Calculated properties

V5CoPb2 (P-4m2) by MACE-MPA-0 (machine-learned potential) -> volume 15 Å³/atom
Ru3CrN4 (R-3m), on the lattice of Ti3CrN4 by GGA-PBEsol (remark: doubtful) -> density of electronic states g(E) within roughly 0.2 eV on either side of the Fermi level 0.870 states/eV per atom, highest spin moment of any atom 2.071 Bohr magnetons
CsHgN3O6 (R3), -4.5% (0001) biaxial strain by HSE06 hybrid DFT -> a-axis lattice constant 7.570 Å, lattice constant c 10.13 Å, volumetric mass density 4.672 g/cm3, mean nearest-neighbour distance 1.520 Å, d_min(Cs–first shell) 3.084 Å, longest Cs bond length in the first coordination shell 3.382 Å; vs measured: unstrained CsHgN3O6 (R3): a = 7.83 Å (powder X-ray diffraction)
Ca5MnSe6 (C2/m) by MACE-MPA-0 (machine-learned potential) -> softest optical mode frequency at q = 0 (negative if unstable) 54.04 cm^-1